C4F12P2 (space group P-1), at 1 GPa / rVV10 (remark: without LO-TO splitting) / highest optical phonon frequency at Γ 1121 cm-1
Zr3S4Se2 (space group Cm) / HSE06 / calculated minimum direct band gap 1.588 eV
tetragonal SrMg2InSn (space group I4mm), sheared by +5.4% between the [110] and [001] axes / r2SCAN / mean nearest-neighbour distance 2.994 Å / shortest Mg–X distance (X in the first shell) 2.887 Å / maximum distance from Mg to its first-shell neighbors 2.958 Å
AlB2N3 (space group Cm), at 7.5 GPa / rev-vdW-DF2 / average volume per atom 8 Å^3/atom
rocksalt NbC, under biaxial strain of +2% in the (110) plane, other dimensions fixed / HSE06 / calculated band gap 0.0 eV; vs measured: unstrained NbC (Fm-3m): band gap = 0 eV (a metal, no gap)
orthorhombic ZnSiAsP (space group I212121) / PBEsol (remark: doubtful) / static dielectric constant 13
YZnNiGe2 (space group I-4m2) / WC / density of states within about 0.2 eV of the Fermi energy 0.232 states/eV per atom
tetragonal TiNbMoZn (space group P4mm), -3% axial strain along [001] at fixed cross-section / WC / density of states within about 0.2 eV of the Fermi energy 0.801 states/eV per atom / avg. Fermi velocity vF 2.955 10⁵ m/s
hexagonal ZnWN2 (space group P63/mmc) / SCAN / hole effective mass (harmonic mean over directions) 0.646 mₑ
Ti3Mo2Pt (space group P4/mmm), at 6 GPa / HSE06 / density of states within about 0.2 eV of the Fermi energy 0.795 states/eV per atom
MoB3 (space group R-3m) / PBEsol / enthalpy of formation -0.3 eV per atom
monoclinic Cu2SiSTeSe (space group P21) / PBEsol / lowest Γ-point phonon frequency excluding acoustic modes (imaginary reported as negative) 50.04 cm-1
orthorhombic BaAg2GeSi (space group Fmm2) / HSE06 / density of states within about 0.4 eV of the Fermi energy 0.318 states/eV per atom
trigonal TiCuB (space group P-3m1) / HSE06 / calculated band gap 0.0 eV
orthorhombic LaLuCo2Si2 (space group Imma), -2.4% strain applied along the [100] axis / r2SCAN / cell length a 5.306 Å / crystallographic density Dx 7.367 g cm⁻³ / mean nearest-neighbour distance 2.471 Å / maximum distance from La to its first-shell neighbors 3.934 Å
rhombohedral CdAlSbSe (space group R3m) / PBEsol / average volume per atom 28 Å^3/atom